DFT results

Formula & Space group & System & Method & Remark & Result & measured \\
\hline
CdI2-type ZrTe$_{2}$ & - & under uniaxial strain of +3% in the [11$\bar{2}$0] direction & r2SCAN+D3(BJ) & - & lowest optical phonon at the zone centre (negative if imaginary) 103.9 cm⁻¹ & - \\
TiAuIn & F-43m & +1% biaxial strain in the (001) plane & r²SCAN & - & volume 21 Å³ per atom & - \\
BaSrMgB$_{2}$S$_{6}$ & Cm & - & r²SCAN & - & volume 22 Å³ per atom & - \\
half-Heusler ZrPdSn & - & - & r²SCAN & - & density 8.162 g/cm³; mean distance to the nearest neighbour 2.755 Å; lattice constant a 6.361 Å; mean distance from the Zr site to its 4 nearest neighbours 2.755 Å & density 8.32 g/cm³ (AgAsMg type, powder, X-ray density), a = 6.321 Å (diffraction) \\
La$_{2}$O$_{2}$Se & I4/mmm & biaxially strained by -1% in the (001) plane & r²SCAN & - & energy relative to the unstrained cell 2.587 meV/atom; mean in-plane stress, positive in tension -1.932 GPa & - \\
Ga$_{4}$BAs$_{5}$ & I$\bar{4}$m2 & [100] axis strained by +2%, remaining dimensions unchanged & GFN1-xTB (tight binding) & - & lowest optical phonon at the zone centre (negative if imaginary) 45.18 cm⁻¹ & - \\
ordered In$_{0.25}$Ga$_{0.75}$P$_{0.75}$As$_{0.25}$ & Amm2 & [001] axis strained by +1%, remaining dimensions unchanged & GFN1-xTB (tight binding) & - & lowest optical phonon at the zone centre (negative if imaginary) 50.30 cm⁻¹ & - \\
Na$_{3}$YP$_{2}$O$_{8}$ & C2/m & - & SevenNet-0+D3(BJ) (machine-learned potential) & - & shear modulus (Hill average) 35.52 GPa; Young's modulus (Hill average) 90.12 GPa; Poisson's ratio (Hill average) 0.269; longitudinal speed of sound in a polycrystal 5.808 km/s; transverse speed of sound in a polycrystal 3.267 km/s; elastic Debye temperature 467.6 K & - \\
YbLu$_{3}$Co$_{8}$ & P$\bar{4}$m2 & - & PBEsol & doubtful & net magnetic moment 0.7 μB per atom & - \\
HfSnS$_{3}$Te & P3m1 & - & SCAN+rVV10 & - & density of states within about 0.2 eV of the Fermi level 0.259 states/eV per atom & - \\
KBrCl$_{2}$ & R$\bar{3}$m & shear strain of +3% between the [1$\bar{1}$00] and [0001] directions & LDA & - & energy relative to the unstrained cell -0.026 meV/atom; shear stress -0.015 GPa & - \\
PtRuCuAl & P4$_{2}$/mmc & - & PBEsol & - & elastic constant C13 188.1 GPa; elastic constant C33 302.5 GPa; elastic constant C44 133.3 GPa; largest spin moment on one atom 0.308 μB; Poisson's ratio (Hill average) 0.328; longitudinal speed of sound in a polycrystal 5.299 km/s & - \\
HfAuAl & F$\bar{4}$3m & - & WC & doubtful & hole mass (harmonic mean over directions) 1.086 m_e & - \\
ScSbSe$_{3}$ & P2$_{1}$/m & - & HSE06 & - & calculated smallest direct gap 1.438 eV & - \\
TiMoSi$_{2}$ & Immm & - & rev-vdW-DF2 & - & volume 15 Å³ per atom & - \\
ordered Zr$_{0.5}$Ti$_{0.5}$SeTe & P3m1 & under uniaxial strain of -1% in the [11$\bar{2}$0] direction & HSE06+D3(BJ) & - & calculated band gap 0.0 eV & - \\